{"compound": "GeTe₄Zr", "space_group": "Cmc2₁", "system": "-2.4% strain applied along the [001] axis", "method": "r²SCAN+D3(BJ)", "lattice constant a [Å]": 4.014, "lattice constant b [Å]": 16.35, "lattice constant c [Å]": 10.79, "density [g/cm³]": 6.322, "mean distance to the nearest neighbour [Å]": 2.724, "shortest distance from Ge to its first shell of neighbours [Å]": 2.668, "experiment": "GeTe4Zr (Cmc21): a = 3.979, b = 15.93, c = 10.996 Å (150 K, diffraction, on the paper's own axes)"}
{"compound": "CoNi2Cu", "space_group": "C2/m", "system": "-1% biaxial strain in the (001) plane", "method": "DFT (PBEsol)", "lattice constant a [Å]": 8.071, "lattice constant b [Å]": 2.426, "lattice constant c [Å]": 4.338, "density [g/cm³]": 9.492, "mean distance to the nearest neighbour [Å]": 2.426, "shortest distance from Ni to its first shell of neighbours [Å]": 2.426}
{"compound": "indium aluminum selenide (InAlSe₃)", "space_group": "R3̄c", "method": "DFT (PBE)", "lattice constant a [Å]": 6.797, "lattice constant c [Å]": 17.68, "density [g/cm³]": 5.334, "mean distance to the nearest neighbour [Å]": 2.585}
{"compound": "TiMoN2", "space_group": "P3m1", "method": "DFT (PBE)", "lattice constant a [Å]": 2.889, "lattice constant c [Å]": 22.02, "density [g/cm³]": 7.172, "mean distance to the nearest neighbour [Å]": 2.152, "shortest distance from Mo to its first shell of neighbours [Å]": 2.183, "longest distance from Mo to its first shell of neighbours [Å]": 2.202}
{"compound": "As₃Ga₄In₃Sb₄", "space_group": "R3m", "method": "DFT (PBE)", "lattice constant a [Å]": 4.387, "lattice constant c [Å]": 75.33, "density [g/cm³]": 5.297, "mean distance to the nearest neighbour [Å]": 2.633}
{"compound": "Al₄C₂Ge", "space_group": "R3m", "system": "under 16 GPa", "method": "DFT-LDA", "lattice constant a [Å]": 3.102, "lattice constant c [Å]": 31.03, "density [g/cm³]": 3.942, "mean distance to the nearest neighbour [Å]": 2.026, "shortest distance from Ge to its first shell of neighbours [Å]": 2.397, "longest distance from Ge to its first shell of neighbours [Å]": 2.397}
{"compound": "HfO₈SiZr₂", "space_group": "C2/m", "system": "-1% strain applied along the [100] axis", "method": "DFT (PBEsol)", "lattice constant a [Å]": 9.143, "lattice constant b [Å]": 6.227, "lattice constant c [Å]": 4.754, "density [g/cm³]": 6.344, "mean distance to the nearest neighbour [Å]": 1.912, "shortest distance from O to its first shell of neighbours [Å]": 1.819}
{"compound": "gadolinium cobalt nickel silicide (Gd₂Co₂NiSi₅)", "space_group": "C2/c", "method": "PBE+U", "lattice constant a [Å]": 10.92, "lattice constant b [Å]": 11.42, "lattice constant c [Å]": 5.593, "β of the conventional cell [°]": 119.3}
{"compound": "rhombohedral antimony", "method": "DFT (PBEsol)", "lattice constant a [Å]": 4.324, "lattice constant c [Å]": 11.04, "density [g/cm³]": 6.785, "mean distance to the nearest neighbour [Å]": 2.933, "shortest distance from Sb to its first shell of neighbours [Å]": 2.933, "longest distance from Sb to its first shell of neighbours [Å]": 2.933, "experiment": "a = 4.307, c = 11.273 Å (rhombohedral, hexagonal axes), density 6.69 g/cm³ (hexagonal, 293 K)"}
{"compound": "As₃Ga₄In₂P₃", "space_group": "P3m1", "method": "DFT (PBE)", "lattice constant a [Å]": 4.066, "lattice constant c [Å]": 20.26, "density [g/cm³]": 4.730, "mean distance to the nearest neighbour [Å]": 2.480}
{"compound": "GaAlN2", "space_group": "P3m1", "system": "-1% biaxial strain in the (0001) plane", "method": "DFT (PBE)", "lattice constant a [Å]": 3.141, "lattice constant c [Å]": 10.33, "density [g/cm³]": 4.693, "mean distance to the nearest neighbour [Å]": 1.918, "shortest distance from Al to its first shell of neighbours [Å]": 1.906, "longest distance from Al to its first shell of neighbours [Å]": 1.911}
{"compound": "Ge₄SeSnTe₄", "space_group": "Cm", "system": "(100) biaxial strain, ε = -2%", "method": "r²SCAN+rVV10", "lattice constant a [Å]": 7.361, "lattice constant b [Å]": 4.095, "lattice constant c [Å]": 17.88, "density [g/cm³]": 6.188, "mean distance to the nearest neighbour [Å]": 2.784, "shortest distance from Ge to its first shell of neighbours [Å]": 2.783}
{"compound": "Pb2TaSnO6", "space_group": "P4/mmm", "method": "DFT-LDA", "lattice constant a [Å]": 5.722, "lattice constant c [Å]": 4.029, "density [g/cm³]": 10.20, "mean distance to the nearest neighbour [Å]": 2.155}
{"compound": "Na2GeO3", "space_group": "Cmc21", "method": "DFT (PBEsol)", "lattice constant a [Å]": 10.89, "lattice constant b [Å]": 6.268, "lattice constant c [Å]": 4.917, "density [g/cm³]": 3.297, "mean distance to the nearest neighbour [Å]": 1.934, "shortest distance from O to its first shell of neighbours [Å]": 1.729, "experiment": "a = 10.845, b = 6.224, c = 4.918 Å (diffraction, on the paper's own axes), density 3.31 g/cm³ (295 K)"}
{"compound": "scandium gallium nitride (ScGaN₂)", "space_group": "R3̄m", "system": "+0.75% strain applied along the [0001] axis", "method": "DFT (PBE)", "lattice constant a [Å]": 3.138, "lattice constant c [Å]": 15.06, "density [g/cm³]": 5.534, "mean distance to the nearest neighbour [Å]": 2.192, "shortest distance from N to its first shell of neighbours [Å]": 2.179, "longest distance from N to its first shell of neighbours [Å]": 2.230}
{"compound": "RhPt intermetallic", "space_group": "R3̄m", "method": "DFT (PBEsol)", "lattice constant a [Å]": 2.725, "lattice constant c [Å]": 13.31, "density [g/cm³]": 17.34, "mean distance to the nearest neighbour [Å]": 2.720, "shortest distance from Rh to its first shell of neighbours [Å]": 2.720, "longest distance from Rh to its first shell of neighbours [Å]": 2.725}
{"compound": "SrPbP", "space_group": "P-6m2", "system": "at 4 GPa", "method": "DFT (PBE)", "lattice constant a [Å]": 4.787, "lattice constant c [Å]": 4.121, "density [g/cm³]": 6.616, "mean distance to the nearest neighbour [Å]": 2.991, "shortest distance from P to its first shell of neighbours [Å]": 2.764, "longest distance from P to its first shell of neighbours [Å]": 2.764}
{"compound": "NbS₂Se₂W", "space_group": "P3m1", "system": "(0001) biaxial strain, ε = -2.4%", "method": "PBE+D3(BJ)", "lattice constant a [Å]": 3.207, "lattice constant c [Å]": 12.40, "density [g/cm³]": 7.501, "mean distance to the nearest neighbour [Å]": 2.464, "shortest distance from Se to its first shell of neighbours [Å]": 2.531, "longest distance from Se to its first shell of neighbours [Å]": 2.568}
{"compound": "vanadium tantalum germanide (VTaGe₄)", "space_group": "Pmc2₁", "method": "DFT (r2SCAN)", "lattice constant a [Å]": 3.452, "lattice constant b [Å]": 8.730, "lattice constant c [Å]": 6.381, "density [g/cm³]": 9.023, "mean distance to the nearest neighbour [Å]": 2.590, "shortest distance from Ta to its first shell of neighbours [Å]": 2.675}
{"compound": "lithium niobate", "space_group": "C2/m", "system": "-0.8% strain applied along the [010] axis", "method": "DFT (PBEsol)", "lattice constant a [Å]": 5.042, "lattice constant b [Å]": 9.547, "lattice constant c [Å]": 5.049, "density [g/cm³]": 4.135, "mean distance to the nearest neighbour [Å]": 1.970, "shortest distance from Li to its first shell of neighbours [Å]": 2.037, "experiment": "unstrained LiNbO3 (R3c): density 4.63 g/cm³ (single crystal)"}
{"compound": "In2PAs", "space_group": "P-4m2", "system": "at 4 GPa", "method": "DFT (PBE)", "lattice constant a [Å]": 4.203, "lattice constant c [Å]": 5.942, "density [g/cm³]": 5.309, "mean distance to the nearest neighbour [Å]": 2.559}
{"compound": "CO2", "space_group": "Ima2", "method": "DFT (PBEsol)", "lattice constant a [Å]": 8.601, "lattice constant b [Å]": 6.394, "lattice constant c [Å]": 4.036, "density [g/cm³]": 2.634, "mean distance to the nearest neighbour [Å]": 1.386, "experiment": "CO2 (solid, Pa-3): density 1.6 g/cm³ (solid CO2, low temperature)"}
{"compound": "zirconium tungsten oxide (ZrWO₂)", "space_group": "P6̄", "system": "under 8 GPa", "method": "DFT (PBE)", "lattice constant a [Å]": 4.888, "lattice constant c [Å]": 6.779, "density [g/cm³]": 10.90, "mean distance to the nearest neighbour [Å]": 2.150, "shortest distance from W to its first shell of neighbours [Å]": 2.206, "longest distance from W to its first shell of neighbours [Å]": 2.251}
{"compound": "SeTe", "space_group": "C2", "system": "C2-ordered, unlike-pair fraction 100%", "method": "DFT (PBEsol)", "lattice constant a [Å]": 13.28, "lattice constant b [Å]": 4.159, "lattice constant c [Å]": 7.232, "density [g/cm³]": 6.140, "mean distance to the nearest neighbour [Å]": 2.669, "β of the conventional cell [°]": 123.0}